DFT results

We ran PBEsol on wurtzite ZnO [P63mc] (remark: without LO-TO splitting) and found that its maximum zone-center phonon frequency (no LO-TO splitting) is 532 1/cm. In experiments on it, the highest zone-centre phonon is 551.7 cm⁻¹ (single crystal, 10 K, inelastic neutron scattering).
When Ce2GaSb4As [I4mm] (-2.4% isotropic strain within the (001) plane) is calculated with PBEsol, the mean atomic volume is 23.1 Å³/atom.
When Co2Pd [P-3m1] (-0.75% axial strain in the [0001] direction) is calculated with MEAM (force field), the mean atomic volume is 12.4 Å³/atom.
When TiSn3S8 [R-3m] (+1% uniaxial strain along [11-20]) is calculated with r2SCAN, the calculated minimum direct band gap is 0.792 eV.
When Sb4N5 [I4/m] is calculated with PBE, the density of states within about 0.2 eV of the Fermi energy is 0.273 states/eV per atom.
We ran PBE+D3(BJ) on W3MoS8 [Imm2] (+0.75% isotropic strain within the (010) plane) (remark: doubtful) and found that its electron effective mass m* is 0.57 m0.
When Ge3Si3N8 [Imm2] (+1% biaxial strain in the (001) plane) is calculated with HSE06@PBE, the calculated bandgap energy is 3.23 eV.
When Ti3NiSi4 [Pm] (at 7.5 GPa) is calculated with PBEsol, the a-axis lattice constant is 4.898 Å, the cell length b is 3.886 Å, the lattice constant c is 5.671 Å, the density is 4.992 g/cm3, the mean nearest-neighbour (NN) spacing is 2.408 Å and the shortest Si–X distance (X in the first shell) is 2.268 Å.
When YAlZrO5 [Amm2] (6 GPa) is calculated with MS2, the directionally averaged hole effective mass (harmonic mean) is 1.984 m0.
We ran LDA on ScGe2SbS5 [P3m1] and found that its electron effective mass m* is 0.76 m0.
When In4Te2SeS [P3m1] is calculated with PBE+D3(BJ) (remark: doubtful), the density is 5.451 g/cm3.
We ran PBE on TaAs [P-6m2] (+1.5% isotropic strain within the (0001) plane) and found that its mean atomic volume is 17.9 Å³/atom.
When Bi2Se3 [Pnma] (at 6 GPa) is calculated with LDA, the directionally averaged hole effective mass (harmonic mean) is 0.461 m0. In experiments on Bi2Se3 (R-3m) at ambient pressure, the hole mass is 0.25 m_e (cyclotron mass, B perpendicular to c).
We ran PBEsol on RbAu3Se2 [P-3m1] (+3.6% isotropic strain within the (0001) plane) and found that its directionally averaged hole effective mass (harmonic mean) is 0.440 m0, its E_strain is 4.685 meV per atom and its average in-plane normal stress (+ tensile, − compressive) is 0.708 GPa.
When a sheet of Mo2S3Se is calculated with r2SCAN, the calculated bandgap energy is 1.67 eV.
We ran PBE on Ag2TaNbO6 [R-3] and found that its electron effective mass m* is 0.46 m0.